cubic Ti<sub>2</sub>C by r²SCAN => avg. Bader charge (Ti) 1.10 e, avg. Bader charge (C) -2.20 e
CrSe<sub>2</sub> (R3m, no. 160) by HSE06 => calculated energy band gap 0.35 eV [observed: CrSe2 (1H (trigonal prismatic) monolayer, P63/mmc): band gap 0.75 eV (monolayer, film, nanostructure, scanning tunneling spectroscopy)]
Y6Pt2S (P21/c) by r²SCAN => net spin magnetic moment including spin–orbit interaction 1.08 μB per formula unit
Mg<sub>8</sub>RuAu<sub>2</sub> (Immm, no. 71) by r²SCAN => average Bader volume of Mg 7.1 Å3, average Bader volume of Ru 56.1 Å3, average Bader volume of Au 46.4 Å3
Y<sub>2</sub>Rh<sub>3</sub>IrGe<sub>4</sub> (P-4m2, no. 115) by r²SCAN => electric field gradient V<sub>zz</sub> at Y -3.48 ×10²¹ V/m², Y-site field-gradient asymmetry parameter 0.08
CrC<sub>3</sub>N<sub>3</sub>H<sub>6</sub>S<sub>6</sub> (R-3, no. 148) by r2SCAN+rVV10 => electron density-of-states effective mass 4.0 m₀, conduction-band effective DOS at room temperature 2e+20 cm^-3, splitting between the lowest CB and the next like-spin CB 0.00 eV, separation between E<sub>c</sub>↑ and E<sub>c</sub>↓ 0.50 eV, m<sub>h</sub> 3.6 m₀, hole density-of-states effective mass 3.6 m₀
Pb<sub>5</sub>Bi<sub>2</sub>Se<sub>2</sub>S<sub>6</sub> (P-3m1, no. 164) by r2SCAN+rVV10 => energy above the convex hull 4 meV/atom, atomisation energy per atom 3.56 eV per atom, mass density 7.45 g/cc, DFT+SOC formation energy -0.481 eV per atom
Ti3Mn2Cu (P4/mmm) by r²SCAN => product of resistivity and electron mean free path along the least favourable axis 13.4 ×10⁻¹⁶ Ω m², transport spin polarization P<sub>t</sub> 14 %
NbW2Fe9 (R-3m) by r²SCAN => μ_Nb -0.58 μB, μ_W -0.08 μB
PdIn<sub>6</sub>Bi<sub>2</sub> (P-62m, no. 189) by r2SCAN+rVV10 => E<sub>form</sub> -0.12 eV per atom
Mo<sub>2</sub>CrPtN (P4/mmm, no. 123) by r²SCAN => first-neighbor distance r(Cr–N) 2.01 Å, first-neighbor distance r(Mo–N) 2.02 Å, first-neighbor distance r(Mo–Pt) 2.85 Å
Rb4NaPu3O8 (C2/m) by r2SCAN+U => average Bader volume of Rb 23.9 Å3, average Bader volume of Na 8.8 Å3, average Bader volume of Pu 17.5 Å3, average Bader volume of O 16.1 Å3